When UPu2HfN4 in P2/m, monoclinic is calculated with DFT (r2SCAN), the magnetic moment at the U site is -0.78 Bohr magnetons.

When CsLiMoF6 in C2, monoclinic is calculated with r²SCAN+U, the magnetic moment at the Mo site is 1.09 Bohr magnetons.

We ran r²SCAN+rVV10 on Sr2CePaP4 in P2/m, monoclinic and found that its magnetic moment at the Ce site is 0.84 Bohr magnetons and its magnetic moment at the Pa site is 0.03 Bohr magnetons.

We ran DFT (r2SCAN) on EuAgP4O12 in P21/c, monoclinic and found that its magnetic moment at the Ag site is -0.06 Bohr magnetons and its magnetic moment at the Eu site is 6.02 Bohr magnetons.

We ran DFT (r2SCAN) on CoNi2Pt in I-4m2, tetragonal and found that its magnetic moment at the Co site is 2.07 Bohr magnetons and its magnetic moment at the Pt site is 0.40 Bohr magnetons.

We ran r²SCAN+rVV10 on NaTlUS3 in P21/m, monoclinic and found that its magnetic moment at the U site is 1.88 Bohr magnetons.

When LiMn5CoP4 in Amm2, orthorhombic is calculated with DFT (r2SCAN), the magnetic moment at the Co site is -0.28 Bohr magnetons.

When Fe3NiRh4 in Pmmm, orthorhombic is calculated with DFT (r2SCAN), the magnetic moment at the Ni site is 1.01 Bohr magnetons.

We ran r²SCAN+U on Sr5Ca3Mn6Fe2O24 in Pm and found that its magnetic moment at the Fe site is 3.44 Bohr magnetons.

When MnTiO4 in I-4m2, tetragonal is calculated with r²SCAN+U, the magnetic moment at the Mn site is 2.63 Bohr magnetons.

When NiCr2S4 in Fd-3m, cubic is calculated with DFT (r2SCAN), the magnetic moment at the Ni site is -1.16 Bohr magnetons, the magnetic moment at the Cr site is 2.68 Bohr magnetons and the magnetic moment at the S site is -0.15 Bohr magnetons. Experimentally, NiCr2S4 (monoclinic, C2/m) has an ordered moment of 1.3 μB (for Ni, neutron diffraction) and an ordered moment of 2 μB (for Cr, neutron diffraction).

When FePd6Cu in P4/mmm, tetragonal is calculated with DFT (r2SCAN), the magnetic moment at the Fe site is 3.55 Bohr magnetons.

When Fe2(O2)F5 in Imma, orthorhombic is calculated with r²SCAN+U, the magnetic moment at the O site is 0.51 Bohr magnetons.

We ran r²SCAN+U+rVV10 on KTi2Cl6 in C2/m, monoclinic and found that its magnetic moment at the Ti site is 1.20 Bohr magnetons.

When FeRh2Pt5 in Fmmm, orthorhombic is calculated with DFT (r2SCAN), the magnetic moment at the Fe site is 3.50 Bohr magnetons and the magnetic moment at the Rh site is 0.97 Bohr magnetons.

We ran r²SCAN+U on NaLi2NpCl6 in R3, rhombohedral and found that its magnetic moment at the Np site is 3.70 Bohr magnetons.

We ran r²SCAN+rVV10 on TlBe2NpCl8 in R-3, rhombohedral and found that its magnetic moment at the Np site is 3.70 Bohr magnetons.

When Fe2MnSi in P4/mmm is calculated with DFT (r2SCAN), the magnetic moment at the Fe site is 2.44 Bohr magnetons, the magnetic moment at the Mn site is 2.70 Bohr magnetons and the magnetic moment at the Si site is -0.20 Bohr magnetons. In the lab, Fe2MnSi (L2_1 full Heusler, Fm-3m) shows an ordered moment of 2.3 μB (for Mn, neutron diffraction).

We ran DFT (r2SCAN) on CaGdON in P4/mmm, tetragonal and found that its magnetic moment at the Gd site is 6.91 Bohr magnetons and its magnetic moment at the N site is -0.09 Bohr magnetons.

We ran DFT (r2SCAN) on Ni2Pd13 in P-1, triclinic and found that its magnetic moment at the Ni site is 1.26 Bohr magnetons.

We ran DFT (r2SCAN) on Co3Ni2Ir2 in C2/m, monoclinic and found that its magnetic moment at the Ni site is 0.83 Bohr magnetons and its magnetic moment at the Ir site is 0.51 Bohr magnetons.

When Cs2CuPu3O12 in P-1, triclinic is calculated with r²SCAN+U, the magnetic moment at the Cu site is 0.59 Bohr magnetons.

When Mn2VTe4 in C2/m, monoclinic is calculated with DFT (r2SCAN), the magnetic moment at the Mn site is 4.22 Bohr magnetons and the magnetic moment at the V site is 2.42 Bohr magnetons.

When K5MnCl8 in Cmmm, orthorhombic is calculated with r²SCAN+U+rVV10, the magnetic moment at the Mn site is 3.80 Bohr magnetons.